DFT results

hexagonal Ge3 Th1 Ti1 [P6_3/mmc] by r²SCAN => resistivity at 300 K of a square wire 8 nm wide in r2SCAN 48.7 μΩ cm
hexagonal Al3 Nb2 Pd1 [P6_3/mmc] by r2SCAN+rVV10 => density 6.66 g/cm³, energy above competing phases -64 meV/atom, cohesive energy 5.51 eV/atom, states at Fermi level 0.23 per eV per atom
RbBiF6 [R-3] by r²SCAN => volume 16.7 Å³ per atom [expt.: volume = 16.93 Å³/atom (diffraction)]
monoclinic Br6 Ge1 Mg1 Rb2 [P2_1] by r2SCAN+rVV10 => binding energy of the indirect exciton with the ions' screening 0.1634 eV, binding energy of the lowest exciton with the ions' screening 0.1634 eV, radius of the lowest exciton with the ions' screening 5.6 Å, share by which the ions weaken the binding of the lowest exciton, be it direct or indirect 51 %, phonon energy under which nine tenths of the ions' screening lies 33 meV
cubic Nb3 Te4 [Pm-3m] by GGA-PBEsol => volume 24.6 Å³ per atom [expt.: Nb3 Te4 (P63/m): volume = 25.69 Å³/atom (diffraction)]
A15 Cr3Pt, NM calculation by r²SCAN => volume 12.5 Å³ per atom [expt.: Cr3Pt (Pm-3n): volume = 13.08 Å³/atom (diffraction)]
hexagonal Ba2 Ca1 Cl6 [P-62m] by r²SCAN => electronic permittivity 3.22
hexagonal H3 Li1 N2 W1 [P-6m2] by vdW-DF3-opt2 => density 5.77 g/cm³, energy above competing phases 38 meV/atom
monoclinic Cl2 I2 S1 [P2/c] by rev-vdW-DF2 => volume 33.5 Å³ per atom
Li5NCl2 [R-3m] by r2SCAN+rVV10 => change of the mean refractive index with pressure 5.44 10⁻³ per GPa, largest stress-optic coefficient 7.27 per TPa, largest acousto-optic figure of merit for longitudinal sound 1.30 10⁻¹⁵ s³/kg, largest Brillouin figure n⁷p²/ρv 81.3 10⁻⁹ m² s/kg
cubic Ca1 Cd2 [Fd-3m] by r²SCAN => energy of formation -0.35 eV per atom
monoclinic Ge2 N2 Sr3 [P2_1/m] by PBEsol, from the Fermi surface => mean plasma frequency 2.26 eV